First-principles data

| Formula | Space group | System | Functional | Remark | Result | observed |
|---|---|---|---|---|---|---|
| V5Pd | Cmmm | on the lattice of Nb5Pd | r²SCAN | doubtful | lowest Γ-point phonon frequency excluding acoustic modes (imaginary reported as negative) -159.9 cm-1 | - |
| ordered Ba₀.₅Ca₀.₅C₂N₂S₂ | C2, No. 5 | - | PBEsol | - | lowest Γ-point phonon frequency excluding acoustic modes (imaginary reported as negative) 28.30 cm-1; relative permittivity εr (electronic contribution, averaged over directions) 3.640; direction-averaged n(0) 1.908 | - |
| Al4N3P | Pmm2 | - | PET-MAD-S 1.6 (machine-learned potential) | - | mean atomic volume 12.4 Å3/atom | - |
| PbV₂ | I4/mmm, No. 139 | - | HSE06 | - | lowest Γ-point phonon frequency excluding acoustic modes (imaginary reported as negative) 145.6 cm-1 | - |
| BaHgGa2Al | I-4m2 | - | LDA | - | N(E) within ~0.2 eV of EF 0.288 states/eV per atom | - |
| A15 GaV₃ | - | - | AM05 | - | E_form -0.22 eV per atom | - |
| CaGeIn₄O₈ | R3m, No. 160 | - | LDA | - | E_form -1.91 eV per atom | - |
| Ag₄Au₃CuSb₄ | I4̄2m, No. 121 | - | HISS | - | mean atomic volume 20.7 Å3/atom | - |
| In₂S | Cmcm, No. 63 | under biaxial strain of -3% in the (001) plane | HSE06 | doubtful | ΔE vs. the undeformed cell 19.08 meV per atom | - |
| Rh₂Ta | Cmmm, No. 65 | under biaxial strain of +0.8% in the (001) plane | PET-OMAD-S (machine-learned potential) | - | lowest Γ-point phonon frequency excluding acoustic modes (imaginary reported as negative) 87.96 cm-1 | - |
| BiKSTe | R3m, No. 160 | - | PBEsol | - | E_form -0.71 eV per atom | - |
| ordered Mg₀.₂₅Zn₀.₇₅O | I4/mmm, No. 139 | - | PBEsol | - | mean atomic volume 9.6 Å3/atom | - |
| SbTeY₂ | P4/mmm, No. 123 | same cell size and shape as In₂SbTe | PBEsol | - | N(E) within ~0.2 eV of EF 0.372 states/eV per atom; mean Fermi speed 7.247 10⁵ m/s; Drude plasma energy ħω_p averaged over directions 4.431 eV; ab-plane unscreened plasma frequency 4.389 eV; bare c-axis plasma frequency ωp,c 4.515 eV; mean ρ0 × λ over crystal directions 19.26 10⁻¹⁶ Ω m² | - |
| B2 AlY | - | - | HSE06 | - | computed band gap Eg 0.00 eV | - |
| Mo2TaNbC4 | Pmm2 | - | HSE06 | - | N(E) within ~0.2 eV of EF 0.398 states/eV per atom | - |
| Au₄Cd₂La₅Y | I4mm, No. 107 | same cell size and shape as La₅YAu₄Zn₂ | MACE-MPA-0 (machine-learned potential) | without LO-TO splitting | ω_max(Γ) 127 cm-1 | - |
| AuI₂In | C2/m, No. 12 | uniaxial strain ε = +0.5% along [100] | PBEsol | - | mean atomic volume 37.7 Å3/atom | - |
| S₄Se₆Sn₄Ti | P3m1, No. 156 | under 1 GPa | MGGAC | - | computed band gap Eg 0.74 eV | - |
| AgAuIn₃Sn | Pmm2, No. 25 | - | HSE06 | - | K0 59 GPa | - |
| BaAlSn | P-6m2 | - | PET-OMat-S (machine-learned potential) | - | E_form -0.45 eV per atom | - |
| ordered PtSSe₀.₅Te₀.₅ | P1, No. 1 | - | LDA | - | N(E) within ~0.4 eV of EF 0.277 states/eV per atom | - |
| Cu2AgAu | P2/m | - | SevenNet-0 (machine-learned potential) | - | mean atomic volume 15.2 Å3/atom | - |
| Na₂S₄SnSr | I4̄2m, No. 121 | - | r²SCAN | - | density ρ 3.401 g cm⁻³; average distance from each atom to its closest neighbor 2.612 Å; unit-cell edge length a 7.107 Å; lattice parameter c 7.358 Å; mean bond length between the Na site and its 14 nearest neighbours 3.359 Å | Na2S4SnSr (trigonal, R3c): density 3.248 g/cm³ (calculated from X-ray cell) |
| alpha-AgGaO2 | R-3m | +1.5% uniaxial strain along [1-100] | r²SCAN | - | mean atomic volume 12.1 Å3/atom | unstrained AgGaO2 (Pna21): volume 13.59 Å³/atom (293 K, diffraction) |